r2SCAN predicts that Cr$_2$Ag$_2$SbS$_6$ (space group C2/m) has a cell volume per atom of 22.7 A^3/atom.

PBEsol gives BaCuCrTe$_3$ (space group P2$_1$/m) a cell volume per atom of 27.0 A^3/atom.

HSE06 predicts that RbVN$_2$ (space group I-42d) has a cell volume per atom of 17.1 A^3/atom.

r2SCAN+rVV10 predicts that Y$_5$Ir$_4$Ni (space group P4/mmm) has a cell volume per atom of 19.6 A^3/atom.

r2SCAN gives BaAu$_2$Al$_3$ (space group C2/m) a cell volume per atom of 22.3 A^3/atom.

r2SCAN predicts that Al2S3 (space group R-3c) has a cell volume per atom of 17.2 A^3/atom.

PBEsol gives Sc$_3$Ir$_2$Cu (space group P2/m) a cell volume per atom of 16.3 A^3/atom.

r2SCAN gives In5P3Sb2 (space group C2) a cell volume per atom of 29.2 A^3/atom.

r2SCAN predicts that lithium aluminate (LiAlO$_2$) (space group R3m) has a cell volume per atom of 10.0 A^3/atom. Experimentally, LiAlO2 (P41212) has a volume of 10.52 Å³/atom (diffraction).

MACE-MPA-0 (machine-learned potential) gives Ag$_2$ZnSiS$_2$Se$_2$ (space group P1) a cell volume per atom of 23.2 A^3/atom.

PBEsol+D3 gives Zn$_2$SbPI$_2$ (space group Pm) a cell volume per atom of 29.3 A^3/atom.

PBEsol gives Ta$_5$Nb$_4$Pt (space group P4/mmm) a cell volume per atom of 17.3 A^3/atom.